First-principles data

* SiSe2 [P21/c]: r²SCAN+D4 bulk modulus 16 GPa
* Bi4MnFe3O12 [P1]: r²SCAN volumetric mass density 8.35 g/cm³, E_coh per atom 4.52 eV per atom
* Ta-W-Mo compound Ta2W3Mo2 [#166]: r²SCAN volumetric mass density 16.08 g/cm³, energy relative to competing phases 12 meV/atom, E_coh per atom 7.43 eV per atom, D(EF) 0.39 per eV per atom
* orthorhombic LaScO3: HSE calculated band-gap energy 5.86 eV [lab value: band gap 6.0 eV (onset of optical conductivity)]
* MgBeSi2P4 [#82]: r²SCAN+rVV10 magnetization M 0.00 μB per atom
* lutetium hafnium oxide (Lu4Hf3O12) [#2]: r²SCAN+rVV10 magnetization M 0.00 μB per atom
* Tl2SnSeS2 [C2/m], (100) surface: r²SCAN ionization energy 5.51 eV
* β-HfNBr: evGW0 calculated band-gap energy 3.30 eV